{"formula": "CoIr5NiRu5", "sg": "Imm2, No. 44", "xc": "r2SCAN meta-GGA", "average volume per atom [Å³/atom]": 13}
{"formula": "CoCs3H6", "sg": "Fm-3m, No. 225", "xc": "DFT (PBEsol)", "average volume per atom [Å³/atom]": 17}
{"formula": "GeSi2Sn", "sg": "P2/m, No. 10", "xc": "GFN1-xTB (tight binding)", "average volume per atom [Å³/atom]": 25}
{"formula": "Au10NbV", "sg": "C2/m, No. 12", "xc": "r2SCAN meta-GGA", "remark": "not the ground state", "average volume per atom [Å³/atom]": 17}
{"formula": "Se6Sn2Te", "sg": "C2/m, No. 12", "xc": "vdW-DF-C09", "average volume per atom [Å³/atom]": 27}
{"formula": "Ba2SrCaSe3S", "sg": "P1", "xc": "HSE06 hybrid DFT", "average volume per atom [Å³/atom]": 32}
{"formula": "HgIn4Sb4Te", "sg": "Cm", "xc": "r2SCAN meta-GGA", "average volume per atom [Å³/atom]": 35}
{"formula": "PdNi4", "sg": "I4/m", "xc": "DFT (PBEsol)", "average volume per atom [Å³/atom]": 11}
{"formula": "CuHf4Rh", "sg": "P4/mmm, No. 123", "xc": "PET-OMAD-S (machine-learned potential)", "average volume per atom [Å³/atom]": 18}
{"formula": "IrPdW6", "sg": "Pm-3, No. 200", "xc": "OFR2", "average volume per atom [Å³/atom]": 15}
{"formula": "CoGa2", "sg": "I4/mmm", "xc": "r2SCAN meta-GGA", "average volume per atom [Å³/atom]": 15}
{"formula": "FeHfTaTi", "sg": "Fmmm, No. 69", "xc": "MACE-MPA-0 (machine-learned potential)", "average volume per atom [Å³/atom]": 17}
{"formula": "As3Te4", "sg": "C2/m, No. 12", "xc": "r2SCAN+D3(BJ)", "average volume per atom [Å³/atom]": 28}
{"formula": "GeNbPt", "sg": "Pnma, No. 62", "xc": "PET-OMat-S (machine-learned potential)", "average volume per atom [Å³/atom]": 16}
{"formula": "H8HfSe4Zr3", "sg": "R3m, No. 160", "xc": "HSE06 hybrid DFT", "average volume per atom [Å³/atom]": 12}
{"formula": "K2TlVSe4", "sg": "I-42m", "xc": "HSE06 hybrid DFT", "average volume per atom [Å³/atom]": 31}
{"formula": "CoGe2Ho", "sg": "Cmcm, No. 63", "xc": "DFT (PBEsol)", "average volume per atom [Å³/atom]": 17}
{"formula": "Mo3O12W", "sg": "Cm, No. 8", "xc": "r2SCAN+rVV10", "average volume per atom [Å³/atom]": 12}
{"formula": "NbSi4Zr", "sg": "F222, No. 22", "xc": "r2SCAN meta-GGA", "average volume per atom [Å³/atom]": 16}
{"formula": "H-phase AlNTi2", "xc": "r2SCAN meta-GGA", "average volume per atom [Å³/atom]": 13}
{"formula": "AsGeNb", "sg": "P4/nmm, No. 129", "xc": "PET-OMat-S (machine-learned potential)", "average volume per atom [Å³/atom]": 17}
{"formula": "La3CoGa3Ge2", "sg": "P-62m", "xc": "DFT (PBEsol)", "average volume per atom [Å³/atom]": 21}
{"formula": "Ag2AsSbSr2", "sg": "Amm2, No. 38", "xc": "r2SCAN meta-GGA", "average volume per atom [Å³/atom]": 27}
{"formula": "Al2CaO4", "sg": "P2_1/m, No. 11", "xc": "r2SCAN meta-GGA", "average volume per atom [Å³/atom]": 10, "measured": "Al2CaO4 (P21/c): volume 12.76 Å³/atom (diffraction)"}
{"formula": "RhW", "sg": "P-1, No. 2", "xc": "DFT (PBEsol)", "average volume per atom [Å³/atom]": 14}
{"formula": "CaLaSi2", "sg": "Cmcm, No. 63", "xc": "DFT (PBEsol)", "average volume per atom [Å³/atom]": 24}
{"formula": "Cd3S2Se", "sg": "Cc, No. 9", "xc": "Stillinger-Weber (force field)", "average volume per atom [Å³/atom]": 26}
{"formula": "Ac2Bi3Li4Rb2Sb", "sg": "Cm, No. 8", "xc": "r2SCAN meta-GGA", "average volume per atom [Å³/atom]": 33}
{"formula": "Hg4Pd3", "sg": "Immm, No. 71", "xc": "DFT (PBEsol)", "average volume per atom [Å³/atom]": 18}
{"formula": "CuO4Sn3", "sg": "Amm2, No. 38", "xc": "rVV10", "average volume per atom [Å³/atom]": 18}
{"formula": "HfN3NbTi", "sg": "P3m1, No. 156", "xc": "r2SCAN meta-GGA", "average volume per atom [Å³/atom]": 11}
{"formula": "S2Se3TeW3", "sg": "Cm, No. 8", "xc": "r2SCAN+D3(BJ)", "average volume per atom [Å³/atom]": 20}